Calculated properties

Formula  Symmetry  Method  Remark  Heat of formation [eV/atom]  observed
KMn4O8  C2/m  PBE+U  -  -1.9  -
ordered Sn0.25Si0.75O2  C2  WC  doubtful: it includes the strain energy of another functional's geometry  -2.4  -
Ga2NSb  R3m  PBEsol  -  0.1  -
Na2AgBi3S6  C2/m  LDA  doubtful: it includes the strain energy of another functional's geometry  -0.6  -
Pb2RuO4  I4/mmm  revPBE  doubtful: it includes the strain energy of another functional's geometry  -0.8  -
Fe5Ni3Pt2  R-3m  PET-OMat-S (machine-learned potential)  -  0.0  -
Li2Ni3F8  R-3m  LDA  doubtful: it includes the strain energy of another functional's geometry  -2.1  -
tetragonal hafnium dioxide  -  WC  doubtful: it includes the strain energy of another functional's geometry  -3.6  HfO2 (phase not stated): formation enthalpy = -1140 kJ/mol, or -3.94 eV/atom (298 K)
Ca2Pd3Ge  R-3m  PBE  -  -0.8  -
Mo4HgPb  C2/m  PBEsol  -  0.4  -
In3Na5O4  Pm  PBEsol  -  -1.0  -
KNbO3  Pm-3m  LDA  doubtful: it includes the strain energy of another functional's geometry  -2.9  KNbO3 (orthorhombic perovskite, Amm2): formation enthalpy = -1336 kJ/mol (powder, 298 K, oxide melt solution calorimetry with thermochemical cycle)